DFT results

* vanadyl arsenate in P4/n: r2SCAN+rVV10 volume 11.4 Å^3/atom; vs experiment: VO(AsO4) (P21/c): volume = 11.92 Å³/atom (298 K, diffraction)
* Mn3N in I4/mmm: r2SCAN volume 12.1 Å^3/atom
* ordered WTe<sub>1.5</sub>Se<sub>0.5</sub> in Pmn2<sub>1</sub>: r2SCAN+rVV10 volume 25.2 Å^3/atom
* Ba<sub>2</sub>Pd<sub>6</sub>Si in Immm: r2SCAN volume 19.8 Å^3/atom
* Y5Ge4Se14 in C2/m: r2SCAN volume 29.0 Å^3/atom
* Th2NiSi4Te2 in I4/mmm: r2SCAN volume 22.2 Å^3/atom
* Sr<sub>3</sub>Al<sub>10</sub>Si<sub>2</sub> in I4/mmm: r2SCAN volume 21.6 Å^3/atom
* V5S8 in P3m1: r2SCAN volume 17.4 Å^3/atom
* Cu7S4 in Pnma: r2SCAN+rVV10 volume 15.0 Å^3/atom; vs experiment: volume = 15.48 Å³/atom (diffraction)
* In<sub>2</sub>GaTe<sub>3</sub> in C2/m: HSE06 volume 37.3 Å^3/atom
* NaSr3GaAs2Te2 in P21/c: r2SCANh volume 30.6 Å^3/atom
* Hf5AgSn3 in P63/mcm: r2SCAN volume 21.0 Å^3/atom
* ScTi5N3 in C2/m: PBEsol volume 12.8 Å^3/atom
* Ta<sub>2</sub>VRe<sub>3</sub> in P6<sub>3</sub>/mmc: r2SCAN volume 15.9 Å^3/atom
* Ba2Ta4Nb3O8S2 in I4/mmm: r2SCAN volume 15.3 Å^3/atom
* vanadium monoxide in Pmmn: r2SCAN+U volume 10.0 Å^3/atom; vs experiment: VO (Fm-3m): volume = 8.74 Å³/atom (diffraction)
* ordered Cd<sub>0.25</sub>Zn<sub>0.75</sub>O in P6<sub>3</sub>mc: r2SCAN volume 12.8 Å^3/atom
* LaBiO in P4/nmm: r2SCAN+rVV10 volume 24.4 Å^3/atom
* K<sub>6</sub>MgO<sub>4</sub> in P6<sub>3</sub>mc: r2SCAN volume 18.5 Å^3/atom
* Al₂YLuO₆ in Ibca: r2SCAN volume 11.5 Å^3/atom
* Y<sub>3</sub>Zr<sub>2</sub>Sn<sub>2</sub>Sb in P4/nmm: r2SCAN volume 27.3 Å^3/atom
* MgPH in C2: HSE06 volume 18.7 Å^3/atom
* Zr3Bi2P2 in R-3m: r2SCAN+D4 volume 23.6 Å^3/atom
* GdHg<sub>15</sub>Be<sub>4</sub>AsSe<sub>19</sub> in P1: r2SCAN+rVV10 volume 25.7 Å^3/atom